Simulation summary

Task: estimate the DFT-HSE06 result for the (11-20) surface plane of Pb₂SSe in P3m1, No. 156 (slab thickness = 10.1 Å).
Answer: EA 2.72 eV

Task: estimate the DFT-PBEsol result for the (1 0 0) surface plane of TiW₂ in Fmmm, No. 69 (slab thickness = 4.7 Å).
Answer: workfunction 3.73 eV

Q: What does PW91 give for TiAs in P63/mmc (remark: doubtful: it includes the strain energy of another functional's geometry)?
A: The E_f is -0.93 eV atom⁻¹.

When PbSe (Fm-3m) is measured, the electron affinity is 4.2 eV.
Task: estimate the HSEsol result for a two-dimensional crystal of PbSe in Cmcm, No. 63 (1-layer-thick film).
Answer: EA 3.14 eV

Q: What does PET-OMAD-S (machine-learned potential) give for the (11-20) surface plane of ScNbC₂ in R-3m, No. 166 (slab thickness = 6.3 Å)?
A: The surface energy is 3.00 J/m^2.

Q: What does r2SCAN+D3(BJ)-ATM give for the (1 1 0) surface plane of Sc₄InN₅ in I4/mmm, No. 139 (slab thickness = 4.5 Å)?
A: The surface energy is 1.42 J/m^2.

Q: What does DFT-PBE give for the (11-20) surface plane of In₂PSb in R3m, No. 160 (slab thickness = 6.7 Å)?
A: The mean NN distance is 2.644 angstrom, the film thickness (nucleus to nucleus) is 5.280 angstrom and the separation of the closest pair of atoms is 2.544 angstrom.

Q: What does DFT-PBE give for the (0 1 0) surface plane of ZrTiNbN₃ in Imm2, No. 44 (slab thickness = 8.9 Å)?
A: The mean NN distance is 2.142 angstrom, the film thickness (nucleus to nucleus) is 6.840 angstrom and the separation of the closest pair of atoms is 2.084 angstrom.

Task: estimate the PBE+D3 result for a two-dimensional crystal of BiSbSeTe₂ in P2/m, No. 10 (1-layer-thick film) (remark: doubtful: it includes the strain energy of another functional's geometry).
Answer: E_f -0.18 eV atom⁻¹

Q: What does revPBE+D3(BJ) give for the (0 1 0) surface plane of PbSn₃O₈ in Cmmm, No. 65 (slab thickness = 10.4 Å) (remark: doubtful: it includes the strain energy of another functional's geometry)?
A: The surface energy is 1.28 J/m^2.

Task: estimate the vdW-DF-cx result for Ta₃W₃C₅ in Cm, No. 8.
Answer: D(E) averaged from about 0.4 eV below to about 0.4 eV above E_F 0.387 states/eV per atom

Task: estimate the rSCAN result for Cs₃K₃ZnSe₄ in P6₃mc, No. 186 (remark: doubtful: it includes the strain energy of another functional's geometry).
Answer: mixing enthalpy with respect to P63mc K₆ZnSe₄ and P63mc Cs₆ZnSe₄ 23.09 meV atom⁻¹

Task: estimate the DFT-PBE result for the (11-20) surface plane of RuMo in R-3m, No. 166 (slab thickness = 9.7 Å).
Answer: surface energy 2.47 J/m^2

Task: estimate the DFT-r2SCAN result for the (1 0 0) surface plane of SrSnP in P4/nmm, No. 129 (slab thickness = 10.8 Å) (remark: doubtful: it includes the strain energy of another functional's geometry).
Answer: surface energy 0.75 J/m^2

Task: estimate the DFT (LDA) result for Si₃Ge₂Sn in P3m1, No. 156 (remark: doubtful: it includes the strain energy of another functional's geometry).
Answer: E_f 0.10 eV atom⁻¹

When bulk CaZn2Sb2 (P-3m1) is measured, the band gap is 0.26 eV (polycrystal, thermal gap from the Seebeck maximum).
Task: estimate the DFT-PBE result for the (11-20) surface plane of CaZn₂Sb₂ in P-3m1, No. 164 (slab thickness = 6.6 Å).
Answer: theoretical bandgap 0.32 eV